Calculated properties

Formula & Symmetry & Case & Functional & Remark & Result & measured \\
\hline
Li3Sb & Fm-3m & +2.4% biaxial strain in the (111) plane, other dimensions held & B3LYP & - & computed Eg (direct) 3.052 eV & Li3Sb (Fm-3m): smallest direct gap 3.1 eV (film, optical) \\
CrTi6C4Al & P-6m2 & +0.5% biaxial strain in the (0001) plane & GGA-PBE & - & (0001) out-of-plane strain -0.234 % & - \\
AlB3N2P2 & Cm & - & PET-MAD-S 1.6 (machine-learned potential) & - & atomic volume 10.1 Å³ per atom & - \\
Hf5ZrCN5 & Cm & - & GGA-PBEsol & - & ΔHf -1.77 eV atom⁻¹ & - \\
ordered In0.2Ga0.6Al0.2N & Imm2 & - & SevenNet-0 (machine-learned potential) & - & ΔHf -0.55 eV atom⁻¹ & - \\
orthorhombic ruthenium diboride & - & +2% uniaxial deformation along [001], cell otherwise fixed & r²SCAN & - & ⟨dNN⟩ 1.936 Å; smallest first-neighbour distance of ruthenium 2.180 Å; first-shell Ru bond distance (max.) 2.320 Å & - \\
Pb2AsPS6 & C2/m & - & PET-MAD-S 1.6 (machine-learned potential) & without LO-TO splitting & highest optical phonon frequency at Γ 281 cm⁻¹ & - \\
Hf4Co2C & Fd-3m & - & GGA-PBE & - & magnetization M 0.00 μ_B/atom & - \\
cubic rubidium cadmium trichloride & - & - & r2SCAN+rVV10 & - & modulus of rigidity (Hill average) 16.78 GPa; E_VRH 43.95 GPa; C11 71.91 GPa; C12 21.80 GPa; C44 12.76 GPa & - \\
Hf5SiN8 & I-4 & at 8 GPa & r²SCAN & - & computed Eg (direct) 2.101 eV & - \\
TaSiC2 & P3m1 & - & LDA & - & density of states N(E) averaged over approximately EF ± 0.2 eV 0.227 states/eV per atom & - \\
Ga4N & Pm-3m & on the lattice of Fe4N & GGA-PBEsol & - & ⟨dNN⟩ 2.003 Å; average distance from the Ga site to the atoms in its nearest-neighbour shell 2.361 Å & - \\
KNi3Sn3 & Pmmn & - & GGA-PBE & - & cell length a 4.289 Å; lattice constant b 7.430 Å; c-axis length 8.657 Å & - \\
ReCuPt4Ga2 & R-3m & - & GGA-PBEsol & doubtful & density of states N(E) averaged over approximately EF ± 0.2 eV 0.763 states/eV per atom; maximum site-projected spin moment 0.367 μB & - \\
ordered K2Se0.25S0.75 & Pm-3m & - & PBE+D3(BJ) & without LO-TO splitting & highest optical phonon frequency at Γ 182 cm⁻¹ & - \\
ordered K0.5Na0.5AlTe2 & I422 & uniaxial strain ε = +3% along [001] & r²SCAN & - & lowest Γ-point phonon frequency excluding acoustic modes (imaginary reported as negative) 23.23 cm⁻¹ & - \\
Na3As-type trisodium antimonide & - & under biaxial strain of +1.6% in the (0001) plane & GGA-PBEsol & - & (0001) out-of-plane strain -0.286 % & - \\
NaBe2BO3F2 & R32 & pressure: 5 GPa & HSE06@PBE & - & computed Eg (direct) 8.927 eV & - \\
Cd2ZnS3 & I-4m2 & under biaxial strain of +3% in the (001) plane & r²SCAN & - & computed energy band gap 1.66 eV & - \\
Nb5C2N3 & R-3m & - & GGA-PBE & - & modulus of rigidity (Hill average) 147.7 GPa; E_VRH 379.6 GPa; C11 497.0 GPa; C12 190.1 GPa; C13 207.9 GPa; C33 440.8 GPa & - \\
beta-trisilicon tetranitride & P63/m & P63/m symmetry prior to optimization & MACE-MPA-0 (machine-learned potential) & - & ΔHf -1.17 eV atom⁻¹ & formation enthalpy -828 kJ/mol (powder, 298.15 K, fluorine combustion calorimetry) \\
AgCuO & Cmme & - & HSE & doubtful: the step to a band edge, which was taken from another method's bands, may not hold here & computed Eg (direct) 1.554 eV & - \\
Sn & Ia-3 & +2% uniaxial strain along [001] & LDA & - & density of states N(E) averaged over approximately EF ± 0.2 eV 0.307 states/eV per atom & - \\
ordered Sn0.5Si0.5O2 & Cc & uniaxial strain ε = -1.2% along [010] & r²SCAN & - & atomic volume 16.1 Å³ per atom & - \\
Zn7Se2Te5 & R3m & under biaxial strain of -0.8% in the (0001) plane & GGA-PBE & - & conduction-band effective mass 0.08 m_e & - \\
ordered Ge0.25Si0.75O2 & P2/m & - & GGA-PBE & - & atomic volume 8.5 Å³ per atom & - \\
WSeTe & P-6m2 & under biaxial strain of +1.5% in the (0001) plane & PBE+D3(BJ) & doubtful & mean clamped-ion dielectric constant 15.53; static refractive index n(0) averaged over directions 3.941 & - \\
MgHgSe2 & P-4m2 & - & LDA & - & C33 59.94 GPa; C44 21.55 GPa; VRH Poisson's ratio 0.372; longitudinal acoustic velocity (polycrystalline average) 3.510 km/s; polycrystalline transverse sound velocity 1.583 km/s; ΘD (elastic) 177.8 K & - \\
cobalt monosilicide (CoSi) & Pmmn & - & MACE-MPA-0 (machine-learned potential) & - & atomic volume 11.1 Å³ per atom & - \\
LiAlSn2O6 & Pmm2 & - & rigid-ion Morse (force field) & - & lowest Γ-point phonon frequency excluding acoustic modes (imaginary reported as negative) -293.3 cm⁻¹ & - \\
ordered Mo0.375W0.625N & P-3m1 & - & PET-OMat-S (machine-learned potential) & doubtful: the cells may differ in a second way, such as a distortion that only some of them made, so their differences needn't come from the stated change; without LO-TO splitting & highest optical phonon frequency at Γ 618 cm⁻¹ & - \\
In4PAsSb2 & P3m1 & - & PET-MAD-S 1.6 (machine-learned potential) & without LO-TO splitting & highest optical phonon frequency at Γ 302 cm⁻¹ & - \\